{"formula": "Cu3In2ScO6", "sg": "C2/m", "case": "with the lattice vectors of Cu3In2AlO6", "xc": "r2SCAN+rVV10", "calculated band gap E_g [eV]": 1.61}
{"formula": "BaSn2", "sg": "P-3m1", "measured": "volume = 34.65 Å³/atom (293 K, diffraction)", "xc": "rev-vdW-DF2", "V/N [A^3/atom]": 35.3}
{"formula": "GaAs", "case": "+2% (110) biaxial strain", "measured": "unstrained GaAs (F-43m): volume = 22.59 Å³/atom (diffraction)", "xc": "Tersoff (force field)", "V/N [A^3/atom]": 23.2}
{"formula": "PtS2Cl6", "sg": "P-1", "xc": "HSE06+D3(BJ)", "lowest zone-centre optic mode frequency (negative when imaginary) [1/cm]": 54.35}